Simulation summary

orthorhombic PtSrH4 in Immm, No. 71 / MACE-MPA-0 (machine-learned potential) / cell volume per atom 12.6 Å^3/atom
rhombohedral NaSbS2 (sodium metathioantimonite) in R3m, No. 160 / GGA-PBEsol / cell volume per atom 22.8 Å^3/atom [experiment: NaSbS2 (P-1): volume 23.95 Å³/atom (diffraction)]
orthorhombic Hf3TeSe in Cmcm, No. 63 / rVV10 / cell volume per atom 24.3 Å^3/atom
In3BSbAs3 in Amm2 / PET-OMat-S (machine-learned potential) / cell volume per atom 26.6 Å^3/atom